DFT (PBE) gives a thin film exposing the (11-20) face of GeTe (germanium telluride) (thickness ~13 Å, Pb replacing the outermost Ge atoms) an E_vac − E_VBM of 4.15 eV.
DFT (PBEsol) predicts that the (110) face of tetragonal CdGa2PdSr (P4/nmm) (8.8 Å thick) (remark: doubtful) has an average DOS within approximately ±0.2 eV of the Fermi level of 0.446 states/eV per atom.
HSE06@PBE gives a thin film exposing the (001) face of MgO (magnesium oxide) (thickness ~8 Å, Zn replacing the outermost Mg atoms) a calculated min. direct gap of 4.271 eV.
Experimentally, AgReO4 (I41/a) has a volume of 14.18 Å³/atom (297 K, diffraction). MACE-MPA-0 (machine-learned potential) gives scheelite-type silver perrhenate (remark: doubtful: it relaxed to a cell whose proportions differ from the given one's by over 8%) an average volume per atom of 15.8 Å³/atom.
r2SCAN+D3(BJ) predicts that C at the N position (C_{N}) (next to 1 Ge and 3 Si) in orthorhombic GeN4Si2 (Imma) (on 1 of 16 sublattice sites) has a substitution energy E_sub of 3.96 eV.
DFT-LDA gives a thin film exposing the (100) face of NbAl3 (niobium trialuminide) (with a thickness of about 8 Å) an average DOS within approximately ±0.2 eV of the Fermi level of 0.615 states/eV per atom.
revPBE predicts that a neutral Ge monovacancy (V_{Ge}) (site 5 of 6) in monoclinic GeSi (Cm) (simulation box of 36 atoms) (remark: doubtful) has a net spin magnetisation per cell of 0.204 μB and a max. atomic spin moment m_s of 0.043 μB.
As measured, AuSn2 (Pbca) has a volume of 23.88 Å³/atom (diffraction). DFT-LDA predicts that tetragonal AuSn2 (I4/mmm) has an average volume per atom of 22.3 Å³/atom.
DFT (PBE) predicts that beta-titanium has an average DOS within approximately ±0.4 eV of the Fermi level of 2.291 states/eV per atom.
DFT-LDA gives the (11-20) face of rhombohedral HgSe3Te2Zn4 (R3m) (4.2 Å thick) a CBM depth below vacuum of 3.40 eV.
DFT (PBE) gives orthorhombic HfO8Ti2Zr (C222) an ω_max(Γ) of the simulation cell of 820.9 cm-1.
DFT (PBEsol) predicts that the (111) surface of fluorite-type CoSi2 (Fm-3m) (6.1 Å film) has an average DOS within approximately ±0.2 eV of the Fermi level of 0.556 states/eV per atom.
DFT (PBE) gives the (110) face of tetragonal NbRu2Ti (P4/mmm) (8.6 Å thick) (remark: doubtful: it includes the strain energy of another functional's geometry) a surface energy per unit area of 2.31 J m-2.
PET-OMat-S (machine-learned potential) predicts that the (11-20) face of hexagonal HfMoN2 (P-6m2) (5.9 Å thick) has a surface energy per unit area of 1.80 J m-2.
PBE+D3 predicts that a sheet of CdCl2 (P-4m2) (3 layers) has a CBM depth below vacuum of 4.57 eV.
RPBE predicts that the (001) surface of B20 CoSi (P213) (8.8 Å film) (remark: doubtful: it includes the strain energy of another functional's geometry) has a surface energy per unit area of 1.67 J m-2.